First-principles data

With DSH, we obtain for CdZn5STe5 (Cm) a theoretical band gap of 2.02 eV.
With HSEsol, we obtain for HfAuAl (P63/mmc) a theoretical band gap of 0.00 eV.
With DSH, we obtain for Li3TaO4 (C2/m) a theoretical band gap of 5.53 eV. In experiments on Li3TaO4 (alloy, Fm-3m), the band gap is 4.65 eV.
With hybrid DFT (HSE06), we obtain for Sr2ThLi2S5 (C2/m) a theoretical band gap of 2.46 eV.
With PBEsol+DMFT, we obtain for Nb3CrC4 (Pm-3m) a theoretical band gap of 0.00 eV.
With hybrid DFT (HSE06), we obtain for CsLiCdS2 (I-4m2) a theoretical band gap of 3.20 eV.
Calculations on Mg3Zn4S5Se2 (R3m) with hybrid DFT (HSE06) yield a theoretical band gap of 2.95 eV.
Calculations on CoNiZnSn (F-43m) with HSE12s yield a theoretical band gap of 0.00 eV.
Calculations on RbCdSbBr3Cl3 (P1) (-0.8% strain applied along the [100] axis) with r2SCAN0+SOC yield a theoretical band gap of 4.53 eV.
With HSE12, we obtain for AgTeO (P1) (biaxial ε∥ = -3%, (001) plane) a theoretical band gap of 1.07 eV.
With SOGGA, we obtain for ordered CaGe2As0.5P1.5 (Pm) a theoretical band gap of 0.00 eV.
With r2SCAN+D3(BJ), we obtain for TaPdTe3S (Cm) (constrained to the PtPdTe3S lattice) a theoretical band gap of 0.00 eV.
Calculations on orthorhombic GeS (+1.6% strain applied along the [001] axis) with r2SCANh yield a theoretical band gap of 1.82 eV. In the lab, unstrained GeS (Pnma) shows a band gap of 1.6 eV.
Calculations on ordered GaP0.2As0.6Sb0.2 (R3m) (+2.25% [11-20] uniaxial strain, lateral dimensions fixed) with hybrid DFT (HSE06) yield a theoretical band gap of 0.25 eV.
Calculations on La6N4SO (C2/m) with r2SCAN-L yield a theoretical band gap of 0.00 eV.
With DD-r2SCANH, we obtain for BaCaBi2O4I2 (Amm2) a theoretical band gap of 4.67 eV.
Calculations on ZnGaAlS2O2 (C2) (biaxial ε∥ = +2%, (001) plane) with B1WC yield a theoretical band gap of 2.55 eV.
With DFT (r2SCAN), we obtain for LaAgGa2 (R-3m) a theoretical band gap of 0.00 eV.
Calculations on ordered Cd0.4Hg0.4Zn0.2Se (Cm) (biaxial ε∥ = +0.75%, (001) plane) with DFT (PBEsol) yield a theoretical band gap of 0.00 eV.
With DD-r2SCANH, we obtain for YBiSbInO6 (R3) (at 2 GPa) a theoretical band gap of 4.73 eV.
With ωB97X, we obtain for BeHgZnS3 (Imm2) a theoretical band gap of 7.17 eV.
With r2SCAN+rVV10, we obtain for ScGaTe3 (Cmc21) a theoretical band gap of 0.51 eV.
With r2SCAN-L, we obtain for AgAu2InSb2 (P-4m2) a theoretical band gap of 0.00 eV.
Calculations on W2NiAl3 (R-3m) (-3% strain applied along the [0001] axis) with DFT (r2SCAN) yield a theoretical band gap of 0.00 eV.